Computed values

La<sub>2</sub>S<sub>5</sub>Zr (#62) by GGA-PBE -> energy of formation -2.0 eV per atom
CsCl-type IrY by GGA-PBE -> energy of formation -0.8 eV per atom [lab value: formation enthalpy -132 kJ/mol (powder, direct synthesis calorimetry at 1473 K)]